DFT results

Task: estimate the r2SCAN-L result for chalcopyrite CuGaS2 (I-42d).
Answer: volume 18.8 Å³/atom
Experimentally, it has a volume of 18.72 Å³/atom (diffraction).

Task: estimate the optB88-vdW result for monoclinic chromous fluoride (P2₁/c, #14).
Answer: volume 13.2 Å³/atom
Experiment gives CrF2 (P21/c) a volume of 12.96 Å³/atom (diffraction).

Task: estimate the BEEF-vdW result for LuNi (Pnma).
Answer: volume 19.2 Å³/atom

Q: What does optB88-vdW give for tetragonal AuHf₂ (I4/mmm, #139)?
A: The volume is 20.4 Å³/atom.
In the lab, it shows a volume of 20.19 Å³/atom (diffraction).

Q: What does LDA give for beta-pyrochlore Os₂RbO₆?
A: The volume is 14.0 Å³/atom.
Experimentally, it has a volume of 14.37 Å³/atom (300 K, diffraction).

Task: estimate the PBE0 result for B20 AlPt.
Answer: volume 14.5 Å³/atom

Task: estimate the rVV10 result for orthorhombic corrosive sublimate (Pnma, #62).
Answer: volume 27.0 Å³/atom
Experimentally, it has a volume of 27.37 Å³/atom (diffraction).

Q: What does r2SCANh give for rock-salt lanthanum mononitride?
A: The volume is 18.6 Å³/atom.
Measurements on it find a volume of 18.30 Å³/atom (diffraction).

Q: What does revTPSS give for CoF2 (P42/mnm)?
A: The volume is 11.8 Å³/atom.
Measurements on it find a volume of 11.69 Å³/atom (diffraction).

Q: What does PBE give for ZrSiO4 (I41/amd)?
A: The volume is 11.2 Å³/atom.
In experiments on it, the volume is 10.88 Å³/atom (diffraction).

Q: What does HSEsol give for gahnite (zinc aluminate)?
A: The volume is 9.2 Å³/atom.
In experiments on it, the volume is 9.46 Å³/atom (diffraction).

Task: estimate the optB88-vdW result for NbS2Cl2 (C2/m).
Answer: volume 21.9 Å³/atom
As measured, it has a volume of 21.75 Å³/atom (diffraction).

Task: estimate the LDA result for cubic yttrium platinum antimonide (F4̄3m, #216).
Answer: volume 22.7 Å³/atom
In the lab, it shows a volume of 23.05 Å³/atom (diffraction).

Q: What does HSEsol give for trigonal Nb₂Mn₄O₉ (P3̄c1, #165)?
A: The volume is 11.3 Å³/atom.
In experiments on it, the volume is 11.74 Å³/atom (diffraction).

Q: What does PBE give for orthorhombic gadolinium scandium oxide (Pnma, #62)?
A: The volume is 12.8 Å³/atom.
In experiments on GdScO3 (Pnma), the volume is 12.47 Å³/atom (diffraction).

Q: What does PBE give for tetragonal CsAuBr3 perovskite (I4/mmm)?
A: The volume is 37.2 Å³/atom.

Q: What does RPBE give for C15 Co₂Zr?
A: The volume is 14.1 Å³/atom.
Measurements on Co2Zr (Fd-3m) find a volume of 13.89 Å³/atom (diffraction).

Q: What does vdW-DF-cx give for monoclinic In₂Li₂GeS₆ (Cc, #9)?
A: The volume is 22.3 Å³/atom.
When In2Li2GeS6 (Cc) is measured, the volume is 22.29 Å³/atom (296 K, diffraction).

Q: What does LAK give for gallium mononitride?
A: The volume is 11.8 Å³/atom.
In experiments on it, the volume is 11.52 Å³/atom (diffraction).

Q: What does HSE06 give for Ag2MoI4O14 (C2/c)?
A: The volume is 15.4 Å³/atom.
As measured, it has a volume of 14.80 Å³/atom (293 K, diffraction).

Task: estimate the revPBE result for rhombohedral manganese bismuth telluride (R3̄m, #166) (remark: it relaxed far from the starting structure).
Answer: volume 41.3 Å³/atom
Experimentally, it has a volume of 31.69 Å³/atom (diffraction).

Q: What does r2SCAN+U, at 300 K with vibrations give for cubic iron monoxide (Fm3̄m, #225)?
A: The volume is 10.5 Å³/atom.
When it is measured, the volume is 10.12 Å³/atom (298 K, diffraction).

Task: estimate the BLYP result for fluorite-type LaH2 (Fm-3m).
Answer: volume 15.7 Å³/atom
Experimentally, it has a volume of 15.00 Å³/atom (diffraction).

Q: What does BLYP give for cubic sodium bromate (P2₁3, #198)?
A: The volume is 16.4 Å³/atom.
Experiment gives NaBrO3 (P213) a volume of 15.09 Å³/atom (diffraction).

Task: estimate the r2SCAN result for tetragonal Ag₂Sc (I4/mmm, #139).
Answer: volume 18.6 Å³/atom

Q: What does PBEsol give for inverse spinel cobalt gallate (Imma, #74)?
A: The volume is 10.1 Å³/atom.

Q: What does BEEF-vdW give for monoclinic tantalum(V) chloride (C2/m, #12)?
A: The volume is 30.3 Å³/atom.
In the lab, TaCl5 (C2/m) shows a volume of 26.38 Å³/atom (193 K, diffraction).

Q: What does PBEsol give for monoclinic Li₆Rb₅B₁₁O₂₂ (C2, #5)?
A: The volume is 12.4 Å³/atom.
Experimentally, it has a volume of 12.34 Å³/atom (153 K, diffraction).

Task: estimate the SCAN result for marcasite-type osmium diantimonide.
Answer: volume 21.3 Å³/atom
Measurements on OsSb2 (Pnnm) find a volume of 20.95 Å³/atom (diffraction).

Task: estimate the r2SCAN+rVV10 result for zinc-blende BeSe (F-43m).
Answer: volume 17.1 Å³/atom

Task: estimate the PBE0 result for tetragonal diplatinum silicide (I4/mmm, #139).
Answer: volume 15.3 Å³/atom
When it is measured, the volume is 15.49 Å³/atom (diffraction).

Q: What does MS2 give for tetragonal In₅RhCe (P4/mmm, #123)?
A: The volume is 23.1 Å³/atom.